Calculated properties

Ti6BSi2 in P-62m by LDA -> calculated VBM–CBM gap 0.0 eV
NbWSe2S2 in P3m1, 2 + 2 superlattice by LDA (remark: doubtful: it includes the strain energy of another functional's geometry) -> formation enthalpy -0.9 eV/atom
Co3 Ge1 Si1 in P3m1, #156, 2 + 2 superlattice by PET-OMat-S (machine-learned potential) -> V/N 12 Å³/atom
ordered Si$_{0.5}$Ge$_{0.5}$O$_2$ in Pmma, #51, 2 + 2 superlattice by PBEsol -> calculated VBM–CBM gap 4.0 eV
Ag1 Pb1 in P4/mmm, #123, 1 + 1 superlattice by PET-OMat-S (machine-learned potential) (remark: doubtful) -> formation enthalpy 0.1 eV/atom
ordered GeS$_{0.5}$Te$_{0.25}$Se$_{0.25}$ in Pm, #6, 3 + 3 superlattice by rVV10 -> average distance between Te and its 3 nearest neighbours 2.802 Å, average distance between Se and its 3 nearest neighbours 2.635 Å
SbAsSSeI2 in Pm, 1 + 1 superlattice by LDA (remark: doubtful: it includes the strain energy of another functional's geometry) -> formation enthalpy -0.4 eV/atom
ordered In$_{0.5}$Ga$_{0.5}$Te, two-dimensional structure, two layers, turned 180°, Te over Te by PBE+D3 (remark: doubtful) -> conduction band minimum below the vacuum level 4.1 eV
ordered Mg$_{0.25}$Cd$_{0.75}$Se$_{0.5}$S$_{0.5}$ in Cmm2, #35, 1 + 1 superlattice by PBE -> formation enthalpy -0.8 eV/atom
ordered Ga$_{0.5}$Al$_{0.5}$As$_{0.5}$P$_{0.5}$ in Pm, #6, 3 + 3 superlattice by PBEsol -> electron effective mass 0.11 m_e
Cr1 Se2, two-dimensional structure, two layers, turned 180°, Se over Se by PW91 -> electronic DOS in a window of about ±0.2 eV centered on the Fermi energy 0.775 states/eV per atom, near-E$_F$ spin polarization 80.18 %, largest local magnetic moment (spin contribution) 2.444 μ_B
YAuSn in P63mc by PBE -> V/N 24 Å³/atom; vs observed: volume = 22.87 Å³/atom (diffraction)